{"compound": "HfTi3Co2Au2", "space_group": "Cm", "system": "at 5 GPa", "method": "DFT (r2SCAN)", "atomic volume [Å³ per atom]": 15.3}
{"compound": "GaAlSe2", "space_group": "I4/mcm", "system": "under biaxial strain of +0.5% in the (001) plane", "method": "PET-MAD-S 1.6 (machine-learned potential)", "atomic volume [Å³ per atom]": 24.3}
{"compound": "CH6N4O4", "space_group": "P21/c", "system": "at a pressure of 2 GPa", "method": "PET-MAD-S 1.6+D3(BJ) (machine-learned potential)", "atomic volume [Å³ per atom]": 7.9, "observed": "CH6N4O4 (P21/c) at ambient pressure: volume 9.09 Å³/atom (296 K, diffraction)"}
{"compound": "tin dioxide", "space_group": "I4/m", "method": "DFT-PBEsol", "atomic volume [Å³ per atom]": 15.2, "observed": "SnO2 (P42/mnm): volume 11.91 Å³/atom (diffraction)"}
{"compound": "Ti3MoSi4", "space_group": "Pmmm", "system": "under biaxial strain of -3% in the (001) plane", "method": "DFT-PBEsol", "atomic volume [Å³ per atom]": 13.7}
{"compound": "C4H6N4O3Se2", "space_group": "P-1", "method": "rVV10", "atomic volume [Å³ per atom]": 11.3}
{"compound": "In3Ga2P2Sb3", "space_group": "C2", "method": "PET-MAD-S 1.6 (machine-learned potential)", "atomic volume [Å³ per atom]": 28.5}
{"compound": "ScMnC2", "space_group": "P4/nmm", "method": "hybrid DFT (HSE06)", "remark": "doubtful", "atomic volume [Å³ per atom]": 11.3}
{"compound": "TaMo2BC", "space_group": "Pmc21", "method": "DFT-PBEsol", "atomic volume [Å³ per atom]": 11.4}
{"compound": "W2CoPd2Si4", "space_group": "P3m1", "method": "hybrid DFT (HSE06)", "atomic volume [Å³ per atom]": 14.9}
{"compound": "La3IrCuNiAl3", "space_group": "P-62m", "method": "PET-OMat-S (machine-learned potential)", "atomic volume [Å³ per atom]": 21.1}
{"compound": "Ta2HgBr6", "space_group": "C2/m", "method": "r²SCAN+D3(BJ)", "atomic volume [Å³ per atom]": 27.9}
{"compound": "V4ZnAlC2", "space_group": "P-6m2", "system": "uniaxially strained by +3% along [1-100]", "method": "r²SCAN+D3(BJ)", "atomic volume [Å³ per atom]": 11.8}
{"compound": "Mg2GeSe4", "space_group": "Fd-3m", "system": "under biaxial strain of -0.75% in the (001) plane", "method": "DFT-PBEsol", "atomic volume [Å³ per atom]": 22.7}
{"compound": "TaNbCo3Al3", "space_group": "P4mm", "method": "MS-B86bl", "atomic volume [Å³ per atom]": 13.8}
{"compound": "YScAu2Sn2", "space_group": "P3m1", "method": "PET-MAD-S 1.6 (machine-learned potential)", "atomic volume [Å³ per atom]": 22.5}